First-principles data

Formula, Space group, Functional, V(300 K) from r2SCAN+U including phonons [Å³ per atom], expt.
rhombohedral Mo2O3 (molybdenum(III) oxide), R-3c, "r²SCAN+U, at 300 K with vibrations", 12.12, -
manganese aluminate spinel, -, "r²SCAN+U, at 300 K with vibrations", 9.99, -
tetragonal Li2FeScO4, I-4m2, "r²SCAN+U, at 300 K with vibrations", 9.69, -
orthorhombic CaMoO3, Pnma, "r²SCAN+U, at 300 K with vibrations", 12.12, volume = 11.84 Å³/atom (diffraction)
triclinic Ni2SbAsO6, P-1, "r²SCAN+U+rVV10, at 300 K with vibrations", 10.96, -